DFT results

LMBJ gives monoclinic CdS2Te2Zn3 (Pm, No. 6) a theoretical smallest direct gap of 1.716 eV.
DFT (PBEsol) predicts that tetragonal CdGe4Te5 (I4/mmm, No. 139) has a volume of 25.9 Å³ per atom.
DFT (PBEsol) predicts that orthorhombic GaInS2 (Pmn21, No. 31) has a lattice constant a of 3.784 Å, a lattice constant b of 10.18 Å, a density of 4.876 g/cm³ and a mean distance to the nearest neighbour of 2.422 Å.
r2SCAN meta-GGA predicts that CoPS (Pmn21) (-2% uniaxial strain along [100]) has a theoretical smallest direct gap of 0.943 eV.
DFT (PBEsol) gives orthorhombic C4SiTiV2 (Pmm2, No. 25) a density of states within about 0.4 eV of the Fermi level of 0.465 states/eV per atom, a shear modulus (Hill average) of 73.83 GPa, a Young's modulus (Hill average) of 197.6 GPa, a highest zone-centre vibration of the computed cell of 757.2 cm⁻¹, an energy of mixing from TiSi3C4 and TiV3C4 in the Pmm2 structure of 69.79 meV/atom and a Poisson's ratio (Hill average) of 0.338.
HSE06 hybrid DFT predicts that Li2CdZnAs2 (R3m) (on the lattice of Li2CdZnP2) has a theoretical smallest direct gap of 1.462 eV.
HSE06 hybrid DFT gives BeGeP2 (I-42d) a theoretical smallest direct gap of 1.909 eV.
TASK gives hexagonal ReTe2 (rhenium ditelluride) (P-6m2, No. 187) a theoretical band gap of 0.00 eV.
r2SCAN meta-GGA predicts that trigonal CdTe5Zn4 (P3m1, No. 156) has a lattice constant a of 4.368 Å, a lattice constant c of 36.15 Å, a density of 5.626 g/cm³, a mean distance to the nearest neighbour of 2.666 Å, a shortest distance from Cd to its first shell of neighbours of 2.778 Å and a longest distance from Cd to its first shell of neighbours of 2.819 Å.
MS-B86bl gives orthorhombic HfGeO4 (hafnium germanate) (Cmmm, No. 65) a mean electron mass of 0.34 electron masses.
HSE06 hybrid DFT gives hexagonal LiO (lithium peroxide) (P-6m2, No. 187) (shear strain of +3% between the [0001] and [11-20] directions) a theoretical band gap of 4.11 eV. Experimentally, unstrained LiO (P63/mmc) has an optical gap of 3.0 eV (powder, 295 K, UV/Vis diffuse reflectance).
r2SCAN meta-GGA gives orthorhombic Al5Cu3 (Amm2, No. 38) a density of states within about 0.2 eV of the Fermi level of 0.307 states/eV per atom.
rVV10 gives triclinic AlCl8InY2 (P-1, No. 2) (remark: without LO-TO splitting) a top optical phonon of 260 cm⁻¹.
r2SCAN+D4 gives tetragonal BrGaO4Sb2 (P4/mmm, No. 123) (fixed InSb2O4Br cell) an onset of strong absorption (10 per μm) of 3.054 eV, a reflectance at 589 nm of 21.20 %, a refractive index at 589 nm of 2.705, an extinction coefficient at 589 nm of 0.050, a refractive index at 193 nm of 1.546 and an extinction coefficient at 193 nm of 2.049.
GW (G₀W₀@r2SCAN) gives orthorhombic Be2N3Sb (Cmc21, No. 36) (fixed Be2PN3 cell) a theoretical band gap of 4.11 eV.
r2SCAN meta-GGA gives Mg2AgZn2Hg (C2/m) (+1.5% biaxial strain in the (001) plane) (remark: doubtful) an energy relative to the unstrained cell of 3.948 meV/atom.
DFT (PBEsol) gives Cu2HfSe3 (C2/m) a transverse speed of sound in a polycrystal of 1.874 km/s and an elastic Debye temperature of 229.3 K.
MACE-MPA-0 (machine-learned potential) gives Zr2Cu2GaAl (P-6m2) an elastic constant C44 of 64.21 GPa, a Poisson's ratio (Hill average) of 0.244, a longitudinal speed of sound in a polycrystal of 5.376 km/s, a transverse speed of sound in a polycrystal of 3.127 km/s and an elastic Debye temperature of 404.2 K.
DFT-LDA predicts that tetragonal CCr2Ga2Y (P4/mmm, No. 123) has a theoretical band gap of 0.00 eV.
DFT (PBEsol) predicts that rhombohedral AsAuSr2 (R3m, No. 160) (remark: without LO-TO splitting) has a top optical phonon of 156 cm⁻¹.
GFN1-xTB (tight binding) predicts that monoclinic Ge2SiSn (Pm, No. 6) has a volume of 25.6 Å³ per atom.
r2SCAN meta-GGA gives Sc2CdGa3 (P3m1) a theoretical band gap of 0.00 eV.
PET-OMat-S (machine-learned potential) gives Cu3VS3Se (R3m) (-0.75% uniaxial strain along [11-20]) a volume of 20.3 Å³ per atom.
r2SCAN meta-GGA gives rhombohedral Al3GaNb2 (R-3m, No. 166) (fixed Hf2GaAl3 cell) a mean distance to the nearest neighbour of 2.755 Å and a mean distance from the Nb site to its 16 nearest neighbours of 3.102 Å.
PBEsol+DMFT predicts that cubic PtSiTi (F-43m, No. 216) (at 3 gigapascals) has a largest lasting moment of a d shell in the paramagnet of 0.000 μB and a largest instantaneous moment of a d shell of 1.574 μB.
DFT (PBEsol) gives La2O3 (R-3) (remark: without LO-TO splitting) a top optical phonon of 539 cm⁻¹. As measured, La2O3 (P-3m1) has a highest zone-centre phonon of 408 cm⁻¹ (single crystal, Raman spectroscopy).
DFT-LDA gives WNbCN (Pmma) a density of states within about 0.2 eV of the Fermi level of 0.246 states/eV per atom.
PET-OMAD-S (machine-learned potential) gives trigonal C4Si2TaW (P3m1, No. 156) a bulk modulus of 220 GPa.
DFT (PBEsol) predicts that tetragonal HgNbRh2 (I4/mmm, No. 139) (-2% equibiaxial strain in (001)) has a theoretical band gap of 0.00 eV.
r2SCAN meta-GGA predicts that monoclinic CsI2 (C2/m, No. 12) (+2% equibiaxial strain in (100), other strain components zero) (remark: without LO-TO splitting) has a top optical phonon of 153 cm⁻¹.
Stillinger-Weber (force field) gives monoclinic S3Te2Zn5 (C2, No. 5) (+1.5% [010] uniaxial strain) (remark: without LO-TO splitting) a top optical phonon of 438 cm⁻¹.
PET-OMat-S (machine-learned potential) gives hexagonal Mg3Pd2Sr (P6/mmm, No. 191) a lowest optical phonon at the zone centre (negative if imaginary) of 71.66 cm⁻¹.